Calculated properties

Task: estimate the r2SCAN result for UNaK2Cl6 (space group Fm-3m, no. 225).
Answer: average volume per atom 31.4 Å³/atom

Q: What does PET-OMAD-S (machine-learned potential) give for Zr2Ge (space group P-62m, no. 189)?
A: The average volume per atom is 19.7 Å³/atom.

Q: What does r2SCAN+D3(BJ) give for Al4Pd5Mg (space group P4/mmm, no. 123)?
A: The average volume per atom is 14.3 Å³/atom.

Task: estimate the r2SCAN result for YAlO3 (yttrium monoaluminate) (space group Imma, no. 74).
Answer: average volume per atom 10.1 Å³/atom
Experiment gives YAlO3 (P63/mmc) a volume of 12.34 Å³/atom (diffraction).